DFT results

Formula & Symmetry & System & lab value & Functional & V/N [Å³ per atom] \\
\hline
scheelite-type PbWO4 & I41/a, No. 88 & initial structure: I41/a & volume = 14.91 Å³/atom (diffraction) & optB88-vdW & 15.1 \\
tetragonal Ti2ZnNi3Al2 & P-4m2, No. 115 & - & - & WC & 12.8 \\
orthorhombic Sn2GeSi & Fmm2, No. 42 & -1% biaxial strain parallel to (100) & - & PBEsol & 28.9 \\
BaPt3 & R-3m & -4.5% uniaxial strain along [11-20] & - & HSE06 & 23.8 \\
Ba2PdPtH8 & C2/m & - & - & PBEsol & 13.6 \\
tetragonal Ta2NbIn & P4/mmm, No. 123 & - & - & r2SCAN & 18.8 \\
alpha-TeO2 & - & uniaxial strain ∥ [100]: +1.2% & unstrained TeO2 (P41212): volume = 14.66 Å³/atom (diffraction) & MACE-MPA-0 (machine-learned potential) & 16.2 \\
trigonal AsP & P-3m1, No. 164 & under an applied pressure of 6 GPa & - & r2SCAN+D3(BJ) & 19.0 \\
monoclinic Mo2OF8 & C2/m, No. 12 & - & - & r2SCAN+rVV10 & 14.8 \\
hexagonal NbPdGa & P63/mmc, No. 194 & - & - & SevenNet-0 (machine-learned potential) & 16.0 \\
rhombohedral double perovskite Ba2BiSbO6 & - & -2% biaxial strain parallel to (0001) & unstrained Ba2BiSbO6 (R-3): volume = 15.66 Å³/atom (diffraction) & PET-OMAD-S (machine-learned potential) & 15.4 \\
trigonal Ge2Bi2S5 & P-3m1, No. 164 & - & - & LDA & 21.8 \\